Computed values

BiSb3SeTe5 in Cm, #8 was studied in rev-vdW-DF2, where its volume equals 32.3 Å³ per atom.
PbMn2Cl6 in P-31m, #162 was studied in r²SCAN, where its volume equals 25.7 Å³ per atom.
Cu2CdGeSeTe3 in Cm, #8 was studied in PET-OMat-S (machine-learned potential), where its volume equals 28.0 Å³ per atom.
Within GFN1-xTB (tight binding), cubic BP is found to have a volume of 12.0 Å³ per atom. Experiment gives it a volume of 11.77 Å³/atom (diffraction).
Within GGA-PBEsol, Ba3Zn11 in Immm, #71 is found to have a volume of 20.8 Å³ per atom.
Within r2SCAN+rVV10, NbVO5 in Pmn21, #31 is found to have a volume of 13.0 Å³ per atom.
CoRh3Cu4Al8 in Imm2, #44 was studied in r²SCAN, where its volume equals 12.9 Å³ per atom.
Au4SiGeO6 in P1 was studied in r²SCAN, where its volume equals 14.8 Å³ per atom.
ordered ZnGa1.5Al1.5 in Immm, #71 was studied in SevenNet-0 (machine-learned potential), where its volume equals 16.9 Å³ per atom.
Within SevenNet-l3i5+D3(BJ) (machine-learned potential), MgY2F8 in C2/m, #12 is found to have a volume of 13.2 Å³ per atom.
ordered Si0.5Ge0.5S in Cm, #8 was studied in r2SCAN+D3(BJ), where its volume equals 22.9 Å³ per atom.
Within PET-OMat-S+D3(BJ) (machine-learned potential), Cd4AsSe2I in I-42m, #121 is found to have a volume of 31.0 Å³ per atom.